Calculated properties

Task: estimate the MS-PBEl result for IrCuGa4 [I422].
Answer: DOS near E_F (about ±0.2 eV) 0.420 states/eV per atom

Task: estimate the PBEsol result for LaZnGa [Imm2].
Answer: DOS near E_F (about ±0.2 eV) 0.540 states/eV per atom, G_VRH 42.50 GPa, Young's modulus (Voigt–Reuss–Hill average) 103.8 GPa, unscreened plasma energy averaged over polarisation directions 2.200 eV, (ρλ)_avg over directions 34.56 10⁻¹⁶ Ω m² and Poisson's ratio (Voigt–Reuss–Hill average) 0.221

Q: What does HSE06 give for Mo₅Nb₃ [P4/mmm]?
A: The DOS near E_F (about ±0.2 eV) is 0.403 states/eV per atom.

Task: estimate the HISS+SOC result for SnGe7Si4 [P1] (+0.8% biaxial strain in the (001) plane).
Answer: volume 22.6 Å3/atom

Task: estimate the HSE06 result for Rb₂Cs₂Zn₄AsP₃ [Cm].
Answer: ρ 4.240 g/cm^3, average nearest-neighbor distance 2.824 Å, a-axis lattice constant 23.76 Å, unit-cell edge length b 4.159 Å, length of lattice vector c 7.206 Å and interaxial angle β in the conventional cell 107.7 degrees

Task: estimate the AM05 result for LaRuCo₂ [C2/m].
Answer: net spin moment 0.63 Bohr magnetons per atom

Q: What does r2SCAN+SOC give for ZrNb₃C₃ [R3m]?
A: The ΔH_f is -0.68 eV per atom.

Task: estimate the PET-OMat-S (machine-learned potential) result for Al₅PAs₂Sb₂ [Imm2].
Answer: ΔH_f -0.34 eV per atom

Task: estimate the HSE06 result for KNbO₃ [P4mm].
Answer: volume 13.0 Å3/atom
As measured, KNbO3 (P4mm) has a volume of 12.98 Å³/atom (diffraction).

Q: What does HSE06 give for Rb₂CsRhF₆ [Fm3̄m]?
A: The volume is 21.1 Å3/atom.

Task: estimate the HSEsol result for In₂Ga₂PAs₃ [R3m].
Answer: calculated E_g (direct) 0.480 eV

Task: estimate the MS0 result for Nb2ZnC [P63/mmc] (remark: doubtful: it includes the strain energy of another functional's geometry).
Answer: ΔH_f -0.37 eV per atom

Task: estimate the r2SCAN+SOC result for 211 MAX phase Ta₂AlC (+2.4% biaxial strain in the (10-10) plane).
Answer: volume 14.7 Å3/atom

Q: What does vdW-DF2 give for InAl₃Sb₂As₂ [R3m]?
A: The C44 is 23.69 GPa, the Poisson's ratio (Voigt–Reuss–Hill average) is 0.239, the calculated Vickers hardness (empirical relation) is 4.045 GPa, the polycrystalline longitudinal sound velocity is 4.400 km/s, the isotropic aggregate V_S is 2.577 km/s and the Debye temperature (elastic) is 272.8 K.

Task: estimate the PBEsol result for Be₄Zn₄S₅Se₃ [P3m1].
Answer: hole effective mass (harmonic mean over directions) 0.422 m_e, G_VRH 41.61 GPa, Young's modulus (Voigt–Reuss–Hill average) 106.4 GPa, C11 135.4 GPa and C12 54.15 GPa

Q: What does PBEsol give for Pt₅AuIn₂ [I4/mmm]?
A: The ρ(300 K) is 21.1 micro-ohm cm.

Task: estimate the PET-OMat-S+D3(BJ) (machine-learned potential) result for P₂Se₅ [Fdd2].
Answer: lowest zone-centre optic mode frequency (negative when imaginary) 11.82 cm-1

Task: estimate the LDA (VWN) result for PtTe₂ [P3̄m1] (remark: doubtful).
Answer: avg. Fermi velocity v_F 5.089 10⁵ m/s

Q: What does r2SCAN-L give for TiSiC₂ [R3m]?
A: The volume is 11.7 Å3/atom.

Task: estimate the PBEsol result for AgPbCl3 [Pm].
Answer: lowest zone-centre optic mode frequency (negative when imaginary) 28.90 cm-1, one-third of the trace of the high-frequency dielectric tensor 3.863 and n_∞ (orientational average) 1.966

Task: estimate the rVV10 result for BiSb₃S₆ [Pm].
Answer: ΔH_f -0.40 eV per atom

Q: What does sX-LDA give for Mg₂Si [Fm3̄m] (+2% biaxial strain in the (111) plane) (remark: doubtful: the gap is so narrow that the bands may be crossed or inverted)?
A: The calculated E_g (direct) is 1.668 eV.
Experimentally, unstrained Mg2Si (antifluorite, Fm-3m) has a smallest direct gap of 2.27 eV (E0 transition at k = 0, tentative assignment, electroreflectance).

Task: estimate the HISS+SOC result for chalcopyrite ZnGeAs₂ (at 2 GPa).
Answer: calculated energy band gap 1.61 eV
Experimentally, ZnGeAs2 (chalcopyrite, I-42d) at ambient pressure has a band gap of 1.15 eV (at Γ).

Task: estimate the r²SCAN result for Hg₂Cd₃S₄Se [R3m].
Answer: a-axis lattice constant 4.208 Å, length of lattice vector c 51.48 Å, ρ 5.966 g/cm^3, average nearest-neighbor distance 2.564 Å, d_min(Hg–first shell) 2.553 Å and d_max from Hg to its first coordination shell 2.639 Å